compound; symmetry; case; method; result; lab value
Na₂SrTeI₂; P4/nmm, tetragonal; -; HSE06; calculated bandgap 2.81 eV; -
HgZn₃S₄; I-42m, tetragonal; -; r2SCAN+rVV10; ΔEf -0.78 eV/atom; -
Ag₃VS₄; I-42m, tetragonal; elements: metals; r2SCAN+rVV10; minimum anti-site pair energy 2.69 eV; -
Ba₄Au₂WO₆; P-3m1, trigonal; -; r2SCAN; εs 20.1; -
Zr₂GaN; P6₃/mmc, hexagonal; -; r2SCAN; ΔEf -1.27 eV/atom; -
LiBeVO₄; I-4, tetragonal; -; r2SCANh; atomic volume 10.9 Å³ per atom; -
SiO₂; C2/m, monoclinic; no spin; r2SCAN+rVV10; calculated minimum direct band gap 6.12 eV; SiO2 (P42/mnm): optical gap = 8.75 eV (single crystal, 290 K, optical absorption threshold)
NiAs-type RhTe; -; -; r2SCAN+rVV10; bulk modulus 141 GPa; -
Cu₃AuTe₂; I4₁32, cubic; -; r2SCAN+rVV10; ΔEf 0.09 eV/atom; -
Ti₁₇Ru₃₁Ge₁₆; I-43m, cubic; -; r2SCAN; "modulus of rigidity (G) 127 GPa; modulus of elasticity in tension 324 GPa"; -
Mg₃Al₂As₄; P-42m, tetragonal; -; r2SCAN; atomic volume 23.2 Å³ per atom; -
Bi₄Se₅S; C2/m, monoclinic; -; HSE06; calculated minimum direct band gap 0.76 eV; -